Simulation summary

Q: What does r2SCAN meta-GGA give for Y2O2(O2) in No. 12?
A: The modulus of elasticity in shear is 49 GPa and the modulus of elasticity in tension is 132 GPa.

Task: estimate the r2SCAN meta-GGA result for Ga3VO7 (gallium vanadium oxide) in No. 160.
Answer: modulus of elasticity in shear 58 GPa and modulus of elasticity in tension 155 GPa

Task: estimate the r2SCAN meta-GGA result for NaCaYCdF8 in No. 119.
Answer: modulus of elasticity in shear 38 GPa and modulus of elasticity in tension 100 GPa

Task: estimate the r2SCAN meta-GGA result for YCu3O4 in Pm-3n.
Answer: modulus of elasticity in shear 53 GPa and modulus of elasticity in tension 145 GPa

Q: What does r2SCAN meta-GGA give for Zr48Si15Bi in No. 1?
A: The modulus of elasticity in shear is 58 GPa and the modulus of elasticity in tension is 150 GPa.

Task: estimate the r2SCAN+rVV10 result for TiNb3O6 (titanium niobium oxide) in No. 148.
Answer: modulus of elasticity in shear 79 GPa and modulus of elasticity in tension 206 GPa

Q: What does r2SCAN meta-GGA give for CaSi2 in I41/amd?
A: The modulus of elasticity in shear is 44 GPa and the modulus of elasticity in tension is 108 GPa.

Task: estimate the r2SCAN meta-GGA result for intermetallic FePt in No. 166.
Answer: modulus of elasticity in shear 83 GPa and modulus of elasticity in tension 222 GPa
As measured, FePt (P4/mmm) has a shear modulus of 90.5 GPa (293 K, electromagnetic acoustic resonance) and a Young's modulus of 237.2 GPa (293 K, electromagnetic acoustic resonance).

Task: estimate the r2SCAN meta-GGA result for Zr2Co2Pb in P4/mbm.
Answer: modulus of elasticity in shear 67 GPa and modulus of elasticity in tension 171 GPa

Task: estimate the r2SCAN meta-GGA result for Al10Ge2O19 in No. 36.
Answer: modulus of elasticity in shear 77 GPa and modulus of elasticity in tension 200 GPa

Q: What does r2SCAN meta-GGA give for intermetallic YMg2Cu9 in No. 194?
A: The modulus of elasticity in shear is 47 GPa and the modulus of elasticity in tension is 123 GPa.

Q: What does r2SCAN meta-GGA give for CrWO4 (chromium tungsten oxide) in No. 65?
A: The modulus of elasticity in shear is 118 GPa and the modulus of elasticity in tension is 304 GPa.

Task: estimate the r2SCAN meta-GGA result for Sc2HfN3 (scandium hafnium nitride) in No. 12.
Answer: modulus of elasticity in shear 183 GPa and modulus of elasticity in tension 435 GPa

Q: What does r2SCAN+rVV10 give for brizziite (NaSbO3)?
A: The modulus of elasticity in shear is 44 GPa and the modulus of elasticity in tension is 113 GPa.

Task: estimate the r2SCAN meta-GGA result for defect chalcopyrite CdGa2Se4 in I-4.
Answer: modulus of elasticity in shear 21 GPa and modulus of elasticity in tension 53 GPa

Q: What does r2SCAN meta-GGA give for Rh2InTe (rhodium indium telluride) in No. 14?
A: The modulus of elasticity in shear is 51 GPa and the modulus of elasticity in tension is 134 GPa.

Task: estimate the r2SCAN meta-GGA result for intermetallic Au3GaAl2 in No. 11.
Answer: modulus of elasticity in shear 41 GPa and modulus of elasticity in tension 110 GPa

Q: What does r2SCAN+rVV10 give for BaSnO2 (barium tin oxide) in No. 14?
A: The modulus of elasticity in shear is 27 GPa and the modulus of elasticity in tension is 70 GPa.

Q: What does r2SCAN+rVV10 give for BiO(NO3) in No. 39?
A: The modulus of elasticity in shear is 22 GPa and the modulus of elasticity in tension is 57 GPa.

Task: estimate the r2SCAN+U result for Sr16Co7GeTe8O48 in P-1.
Answer: modulus of elasticity in shear 59 GPa and modulus of elasticity in tension 154 GPa

Q: What does r2SCAN meta-GGA give for IrVO5 in C2/c?
A: The modulus of elasticity in shear is 47 GPa and the modulus of elasticity in tension is 113 GPa.

Q: What does r2SCAN meta-GGA give for Nb7Si8O28(AsO4) in No. 42?
A: The modulus of elasticity in shear is 88 GPa and the modulus of elasticity in tension is 230 GPa.

Task: estimate the r2SCAN meta-GGA result for Ti2VC3 in Immm.
Answer: modulus of elasticity in shear 210 GPa and modulus of elasticity in tension 505 GPa

Q: What does r2SCAN+rVV10 give for NaCu3Se2 in C2/m?
A: The modulus of elasticity in shear is 14 GPa and the modulus of elasticity in tension is 39 GPa.

Task: estimate the r2SCAN meta-GGA result for Ta18HgGe11 (tantalum mercury germanide) in No. 5.
Answer: modulus of elasticity in shear 92 GPa and modulus of elasticity in tension 240 GPa

Task: estimate the r2SCAN+rVV10 result for Mg4CdS5 in P3m1.
Answer: modulus of elasticity in shear 19 GPa and modulus of elasticity in tension 52 GPa

Task: estimate the r2SCAN meta-GGA result for KGdSe4 in P4/nbm.
Answer: modulus of elasticity in shear 23 GPa and modulus of elasticity in tension 56 GPa

Task: estimate the r2SCAN meta-GGA result for hematite (Fe2O3).
Answer: modulus of elasticity in shear 87 GPa and modulus of elasticity in tension 230 GPa
When it is measured, the shear modulus is 91 GPa and the Young's modulus is 200 GPa (hematite, approximate).

Task: estimate the r2SCAN meta-GGA result for Ni21In2P6 in Fm-3m.
Answer: modulus of elasticity in shear 61 GPa and modulus of elasticity in tension 165 GPa

Task: estimate the r2SCAN meta-GGA result for Ge3P4 in P-43m.
Answer: modulus of elasticity in shear 48 GPa and modulus of elasticity in tension 116 GPa

Q: What does r2SCAN meta-GGA give for PdPt6Cu in Fm-3m?
A: The modulus of elasticity in shear is 76 GPa and the modulus of elasticity in tension is 208 GPa.

Task: estimate the r2SCAN meta-GGA result for Ba16FeGe15Si16 in No. 146.
Answer: modulus of elasticity in shear 31 GPa and modulus of elasticity in tension 78 GPa